Computed values

crystal & symmetry & method & result & experiment \\
\hline
KY(TeO3)2 & Pnma & vdW-DF2 & enthalpy of formation -2.12 eV atom⁻¹ & - \\
rocksalt LiBr & - & vdW-DF-cx & effective isotropic shear modulus μ 19.5 GPa; Young's modulus (isotropic average) 47.7 GPa; isotropic Poisson ratio ν 0.222; C11 53.8 GPa; C12 15.9 GPa; C13 15.9 GPa & shear modulus = 14.7 GPa (rock salt, 300 K, Hill average of single-crystal elastic constants, ultrasonic pulse), Young's modulus = 37.67 GPa (NaCl structure, polycrystal, 298 K, Voigt-Reuss-Hill average of single-crystal constants, from single-crystal elastic constants), Poisson's ratio = 0.259 (rock salt, 300 K, Hill average of single-crystal elastic constants, ultrasonic pulse), C11 = 39.2 GPa (NaCl type, single crystal, 300 K, adiabatic), C12 = 18.8 GPa (single crystal, 298 K) \\
B2 CsCl & - & HSE06+D3 & B0 20 GPa & bulk modulus = 18.01 GPa \\
wurtzite MgTe & - & hybrid DFT (HSE06) & unit-cell parameter a 4.576 Å; c 7.436 Å & a = 4.529, c = 7.345 Å (wurtzite) \\
orthorhombic K3Cu3Th2S7 & Cmcm & DFT (PBE) & average volume per atom 24.2 Å³ per atom & K3Cu3Th2S7 (Pbcn): volume = 23.32 Å³/atom (273 K, diffraction) \\
antifluorite Na2S & - & r2SCANh & calculated Eg^dir 3.65 eV & - \\
spinel CdCr2O4 & Fd-3m & PBE+D3 & high-frequency dielectric constant 6.15 & electronic permittivity = 4.6 (cubic spinel, single crystal, infrared reflectivity fit) \\
perovskite LaRhO3 & - & r2SCAN0 & enthalpy of formation -2.54 eV atom⁻¹ & - \\